{"formula": "TiCu", "sg": "Amm2", "xc": "SevenNet-0 (machine-learned potential)", "formation energy [eV/atom]": -0.08, "experimental value": "TiCu (P4/nmm): formation enthalpy = -19.2 kJ/mol (powder, high-temperature calorimetry)"}
{"formula": "tetragonal ordered CsIn0.5Al0.5BrCl2", "sg": "#139", "xc": "PBEsol", "formation energy [eV/atom]": -1.60}
{"formula": "tetragonal Ge2 Ni1 Pd2 Ru1", "sg": "#115", "xc": "PBEsol", "formation energy [eV/atom]": -0.33}
{"formula": "triclinic Rb1 S4 Sb2", "sg": "#2", "xc": "LDA", "remark": "doubtful: it includes the strain energy of another functional's geometry", "formation energy [eV/atom]": -0.58}
{"formula": "rock-salt scandium monophosphide", "xc": "vdW-DF-cx", "remark": "doubtful: it includes the strain energy of another functional's geometry", "formation energy [eV/atom]": -1.61, "experimental value": "formation enthalpy = -343 kJ/mol (298 K, Knudsen effusion at 1767-2209 K)"}
{"formula": "hexagonal La3 Sc1", "sg": "#194", "xc": "PET-OMat-S (machine-learned potential)", "formation energy [eV/atom]": 0.06}
{"formula": "monoclinic yttrium indate", "sg": "#6", "xc": "revPBE", "remark": "doubtful: it includes the strain energy of another functional's geometry", "formation energy [eV/atom]": -2.30}
{"formula": "monoclinic ordered AsSbSe1.5Te1.5", "sg": "#8", "case": "2D form, 1 layer", "xc": "PBE+D3(BJ)", "formation energy [eV/atom]": 0.09}